Computed values

formula  space group  system  observed  theory  remark  result
BaCu2Se2(11-20)  P-3m1, #164  thickness t = 8.3 Å  -  MS-B86bl  doubtful: it includes the strain energy of another functional's geometry  surface energy 0.15 J/m^2
germanium diselenide  I-42d, #122  neutral Ge vacancy, Ge-rich limit, 30-atom supercell  -  PBEsol  -  defect formation enthalpy ΔHf 1.91 eV
potassium trichloride(001)  P-1, #2  thickness t = 7.6 Å  -  LDA  doubtful: it includes the strain energy of another functional's geometry  surface energy 0.12 J/m^2
Nb8ReN9  Cm, #8  middle dopant pair  -  PBEsol  doubtful: the cell, or its vacuum, may be too small for this result  defect pairing energy (negative when pairing is favourable) 0.202 eV
Pb6S5Te(010)  C2/m, #12  thickness t = 12.8 Å  -  PBEsol  -  ionization energy 4.50 eV
BiMnO3  Pnma  (100) surface, 11.2 Å film  -  r2SCAN  -  nearest-neighbor distance averaged over all atoms 1.994 Å; film thickness (nucleus to nucleus) 10.41 Å; closest atom–atom distance 1.829 Å
MgZnO2  C222, #21  neutral O vacancy (site 1 of 2), supercell of 24 atoms  MgZnO2 (alloy, P63mc): band gap = 4.5 eV (film)  HSE06  -  computed maximum gap around the Fermi energy 2.671 eV; computed HOMO-LUMO energy gap ΔEHL 2.671 eV
Ca6ZnGa  I4/mmm  (100) surface, 10.5 Å film  -  r2SCAN  -  surface energy 0.58 J/m^2
TiCr2  -  (10-10) surface slab, ~8 Å thick, outermost Cr replaced by Mn  -  optPBE-vdW  -  computed VBM–CBM gap 0.00 eV
TaRh2  Pnma  (001) surface, 12.3 Å film  -  PBEsol  -  N(E) within ~0.2 eV of EF 0.550 states/eV per atom
Zr2Mo2C3(11-20)  R3m, #160  thickness t = 6.3 Å  -  PBEsol  -  surface energy 2.77 J/m^2
CdCl2  R-3m  -  volume = 24.94 Å³/atom (diffraction)  SevenNet-l3i5+D3(BJ) (machine-learned potential)  -  volume per atom 24.9 Å^3/atom
V2Mo2Al3  R-3m  neutral Mo-on-Al antisite (14-fold site), 28-atom cell  -  PBEsol  -  N(E) within ~0.4 eV of EF 0.663 states/eV per atom
Sc3CoAl5  Amm2, #38  Ni incorporated on the Co sublattice, on 1 of 4 sublattice sites  -  LDA  doubtful: it includes the strain energy of another functional's geometry  substitutional energy -0.29 eV
WMoC2  Imm2, #44  Si incorporated on the C sublattice (next to 4 Mo and 2 W), on 1 of 16 sublattice sites  -  HSE06  -  substitutional energy 3.14 eV
W3Mo5  Pmm2, #25  Nb incorporated on the Mo sublattice (site 3 of 5), on 1 of 20 sublattice sites  -  r²SCAN+D3(BJ)-ATM+SOC  -  N(E) within ~0.4 eV of EF 0.498 states/eV per atom